Computed values

ordered Sr$_{0.5}$Ca$_{0.5}$PtAl$_3$ [Amm2]; PBEsol; compression modulus: 82 GPa
Pd$_2$Nb(110) slab [I4/mmm], 11.8 Å thick film; HSEsol; work function: 4.8 eV
NaNpCO5 [Pmn21]; PBEsol; formation energy: -2.2 eV atom⁻¹; vs measured: formation enthalpy -1886 kJ/mol (298.15 K, solution calorimetry in 1.00 M HCl)
tetradymite-type Sb$_2$SeTe$_2$ [R-3m], S$_{Te}$, 1 of 14 replaced; r²SCAN+D3(BJ); calculated widest DOS gap near the Fermi level E$_F$: 0.272 eV; calculated occupied-unoccupied gap: 0.272 eV; vs measured: undoped Sb2SeTe2 (R-3m): band gap 0.34 eV (296 K, optical transmission)
MgCd2Zn2Se5 [R3m], (11-20) surface, 8.3 Å film; HSE06; surface energy: 0.3 J/m^2
ScY$_2$LaO$_6$(010) slab [Cm], 7.4 Å thick film; HSE06; ionization potential: 5.3 eV
Na$_2$GeSe$_3$ [P2$_1$/c], As$_{Se}$ (site 2 of 3), 1 of 24 replaced; r²SCAN; cell spin magnetic moment: 1 μ_B; largest on-site spin moment: 0.389 μ_B
Mn$_3$Sb, (111) film, t ≈ 9 Å, outermost Mn atoms replaced with Fe; PBEsol; magnetic moment: 1.6 μ_B/atom
CoLaGeN(100) slab [P4/nmm], 9.6 Å thick film; PBEsol; density of states N(E) averaged over approximately E$_F$ ± 0.2 eV: 0.584 states/eV per atom
Al$_5$Cu [P-6m2], neutral V$_{Al}$ (site 2 of 3), 24-atom simulation cell; PBEsol; density of states N(E) averaged over approximately E$_F$ ± 0.4 eV: 0.403 states/eV per atom
Pd4AuIn [C2/m], (100) surface, 12.6 Å film; HSE06; calculated electronic band gap: 0.0 eV
Zn$_6$Se$_5$Te [Cm], neutral V$_{Se}$ (site 1 of 5), 36-atom simulation cell; PBEsol; calculated widest DOS gap near the Fermi level E$_F$: 1.244 eV; calculated occupied-unoccupied gap: 1.244 eV